Simulation summary

Compound	Symmetry	Case	Theory	Remark	Result	measured
Rh4Ni5	I4/mmm	(100) surface, 15.5 Å film	GGA-PBEsol	-	magnetic moment 0.56 μB/atom	-
BaPdZn$_{2}$	Cmcm	(001) face, d$_{slab}$ = 15.1 Å	HSE	-	computed band gap 0.00 eV	-
FePt$_{2}$	I4$_{1}$/amd	(001) face, d$_{slab}$ = 23.0 Å	LDA	-	density of states within about 0.2 eV of the Fermi level 0.905 states/eV per atom; spin polarisation near the Fermi level -32.45 %; largest spin moment on one atom 3.238 μB	-
Co$_{2}$AgCu	Cm	Cu$_{\mathrm{Co}}^{×}$ defect (next to 9 Co and 3 Cu), pure-element reservoirs, 36-atom supercell	SevenNet-0 (machine-learned potential)	-	formation energy 0.39 eV	-
Ba2LaTaO6	R-3	neutral La-on-Ba antisite, 30-atom cell	DD-r2SCANH	-	computed widest gap near the Fermi level 5.163 eV; largest spin moment on one atom 0.191 μB	-
Mg$_{3}$Y$_{3}$IrAgCu	P3	Ag$_{\mathrm{Mg}}^{×}$ defect, 27-atom simulation cell	HISS	-	density of states within about 0.4 eV of the Fermi level 0.598 states/eV per atom	-
SrBi$_{2}$O$_{4}$	C2/m	Ba$_{\mathrm{Sr}}$ defect, 1 out of 4	r2SCAN+D3(BJ)	-	computed widest gap near the Fermi level 3.122 eV; computed gap between filled and empty levels 3.122 eV	-
Ca$_{3}$Mg$_{2}$Ga$_{4}$	C2/m	(110) face, d$_{slab}$ = 12.4 Å	BEEF-vdW	-	density of states within about 0.2 eV of the Fermi level 0.687 states/eV per atom	-
HgMoIr$_{2}$	P4/mmm	-	SG4	-	volume 15.7 Å³/atom	-
SrCa$_{3}$Mg	Pm$\bar{3}$m	In$_{\mathrm{Mg}}$ defect, 1 out of 6	HSE	-	substitution energy -1.11 eV	-
Hf$_{3}$AuGa$_{3}$	C2/m	-	PET-OMat-S (machine-learned potential)	-	formation energy -0.49 eV/atom	-
SnPbCd$_{2}$Br$_{4}$I$_{4}$	P$\bar{1}$	-	rev-vdW-DF2	-	electron effective mass 0.34 m_e	-
Cd4Sn5GeO16	P-1	neutral Sn interstitial, 26-atom cell	r2SCAN+rVV10	-	computed widest gap near the Fermi level 0.863 eV; computed gap between filled and empty levels 0.863 eV	-
TiSi2-type RuAl$_{2}$	-	Tl$_{\mathrm{Al}}$ defect, x_Tl = 6.25%	evGW0@r2SCAN	-	computed widest gap near the Fermi level 1.056 eV; computed gap between filled and empty levels 1.056 eV	undoped RuAl2 (Fddd): band gap 0.3 eV (polycrystal, 95% dense, Arrhenius fit of resistivity above 500 K)
Ag$_{2}$Al	P2/m	Hg$_{\mathrm{Ag}}$ defect (next to 10 Ag and 2 Al), 1 out of 16	LDA	doubtful: it includes the strain energy of another functional's geometry	substitution energy 0.28 eV	-
ordered Hf$_{0.2}$Zr$_{0.6}$Ti$_{0.2}$N	I4mm	-	r²SCAN	-	density of states within about 0.4 eV of the Fermi level 0.358 states/eV per atom	-